DFT results

Task: estimate the DFT (r2SCAN) result for orthorhombic Sn$_{3}$Ni$_{2}$Y$_{3}$ (Cmcm).
Answer: theoretical band gap 0.00 eV

Q: What does r2SCAN+rVV10 give for a (111) slab of D022 vanadium trialuminide?
A: The work function is 4.31 eV.

Q: What does HSEsol give for rhombohedral PaYO$_{4}$ (R-3m)?
A: The volume is 12.8 Å³/atom.

Q: What does DFT (r2SCAN) give for Ag3SiO4 (R3c)?
A: The volume is 13.1 Å³/atom.

Q: What does derived from HSE06, and from the study of self-trapping (r2SCAN+rVV10, with the carrier's self-interaction removed) give for wolframite-type zinc tungstate?
A: The theoretical band gap less the depth of the self-trapped hole's level is 2.99 eV.

Task: estimate the DFT (r2SCAN) result for hexagonal SrAl$_{4}$O$_{7}$ (strontium dialuminate) (P6$_{3}$/m).
Answer: bulk modulus 166 GPa

Task: estimate the DFT (r2SCAN) result for tetragonal GaInNi$_{4}$Mn$_{2}$ (P4/mmm).
Answer: volume 12.8 Å³/atom

Q: What does r2SCAN+rVV10 give for the (010) surface of Cu2Ga4(NH3)2Se7 (Imm2)?
A: The work function is 1.45 eV.

Task: estimate the DFT (PBEsol) result for NbGe2 (P6222).
Answer: bulk modulus 159 GPa

Q: What does DFT (r2SCAN) give for rhombohedral ordered Ge$_{0.5}$Si$_{0.5}$ (R-3m)?
A: The density is 3.91 g/cm³, the energy above competing phases is 13 meV/atom and the cohesive energy is 4.26 eV/atom.

Task: estimate the r2SCAN+rVV10 result for tetragonal InNaTe$_{2}$ (I-42d).
Answer: net magnetic moment 0.00 μB/atom

Q: What does DFT (r2SCAN) give for Ti3Nb2N6 (P-3m1)?
A: The theoretical band gap is 0.00 eV.

Task: estimate the band alignment (HSE06, as a correction to r2SCAN) result for a (010) slab of monoclinic TaMgYCaO$_{6}$ (Pc) (against: SiC) (remark: about 0.4 eV less on a face of like energy).
Answer: barrier for electrons from cubic SiC by HSE06 2.62 eV

Q: What does hybrid DFT (HSE06) give for monoclinic Al$_{2}$ZnMgGeTe$_{3}$ (P2$_{1}$) (carriers: holes)?
A: The hole mass in HSE06, in the lightest direction is 0.20 mₑ, the hole mass in HSE06, in the heaviest direction is 3.43 mₑ, the assured density-of-states mass of the holes in HSE06 is 0.61 mₑ, the complexity factor of the holes in HSE06 is 1.6, the assured complexity factor of the holes in HSE06 is 1.6 and the least vertical distance from the holes' band to the next, near its edge, in HSE06 is 0.11 eV.

Task: estimate the DFT (r2SCAN) result for rhombohedral Ti$_{9}$Ni$_{7}$O$_{24}$ (R3).
Answer: shear modulus 73 GPa and Young's modulus 193 GPa

Q: What does hybrid DFT (HSE06) give for monoclinic Tb$_{4}$O$_{6}$Cl$_{2}$ (C2/m)?
A: The density is 6.44 g/cm³ and the energy above competing phases is 6 meV/atom.

Q: What does DFT (PBEsol) give for hexagonal BeCo$_{3}$U$_{2}$ (P6$_{3}$/mmc)?
A: The theoretical band gap is 0.00 eV.

Q: What does DFT (r2SCAN) give for a (20-1) slab of monoclinic ZrCu$_{2}$Se$_{3}$ (C2/m)?
A: The adsorption energy of whole H2 in r2SCAN is -0.11 eV.

Task: estimate the DFT (r2SCAN) result for trigonal Mg$_{15}$Te$_{4}$Se$_{11}$ (P3m1).
Answer: theoretical least direct gap 1.87 eV

Task: estimate the DFT (r2SCAN) result for orthorhombic Hf$_{3}$Y$_{2}$ (Cmcm).
Answer: net magnetic moment 0.00 μB/atom

Task: estimate the DFT (r2SCAN) result for a (110) slab of cubic ZrFe$_{2}$Si (Fm-3m) (spin-paired calculation).
Answer: work function 4.03 eV

Q: What does r2SCAN+rVV10 give for CsZr3InBi4 (P6/mmm)?
A: The bulk modulus is 27 GPa.

Q: What does hybrid DFT (HSE06) give for cubic MgTe (magnesium telluride) (Fm-3m)?
A: The theoretical least direct gap is 3.08 eV, the theoretical band gap with spin-orbit coupling is 0.77 eV, the density is 4.83 g/cm³ and the energy above competing phases is 70 meV/atom.
When MgTe (F-43m) is measured, the band gap is 3.6 eV and the band gap is 3.67 eV (2 K). When MgTe (wurtzite, P63mc) is measured, the density is 3.85 g/cm³.

Task: estimate the the study of doping limits (r2SCAN, against HSE06's band edges) result for orthorhombic Zr$_{3}$LaN$_{5}$ (Cmcm).
Answer: p-type doping limit above the valence-band top 0.98 eV and n-type doping limit below the conduction-band bottom -1.54 eV

Q: What does DFT (r2SCAN) give for monoclinic GaZr$_{4}$Si$_{3}$ (Cm)?
A: The bulk modulus is 142 GPa.

Task: estimate the DFT (r2SCAN) result for Sm2Ge2O7 (P41212).
Answer: density 6.11 g/cm³ and energy above competing phases -25 meV/atom

Task: estimate the r2SCAN+rVV10 result for pyrochlore Y2Ge2O7 (Fd-3m).
Answer: formation energy -2.93 eV/atom

Task: estimate the DFT (r2SCAN) result for a (3-1-21) slab of rhombohedral WZr$_{15}$O$_{9}$N$_{16}$ (R3) (remark: may be polar).
Answer: surface energy 1.83 J/m2

Task: estimate the hybrid DFT (HSE06) result for tetragonal V$_{5}$O$_{20}$P$_{3}$ (P-4).
Answer: volume 13.2 Å³/atom

Q: What does HSE06 with spin-orbit coupling where it matters, at 300 K give for orthorhombic ordered Mg$_{0.7}$Zn$_{0.3}$O (Pmmn) (carriers: electrons)?
A: The density-of-states mass of the electrons in HSE06 is 0.56 mₑ.

Task: estimate the DFT (r2SCAN) result for CsIr3O6 (P63/mmc) (no spin).
Answer: density 7.76 g/cm³, cohesive energy 4.64 eV/atom and states at Fermi level 0.753 per eV per atom

Task: estimate the RPBE result for a (112) slab of tetragonal SnNi$_{2}$Co$_{2}$Mn$_{2}$Ge (P-4m2).
Answer: adsorption energy of whole CO in RPBE -1.64 eV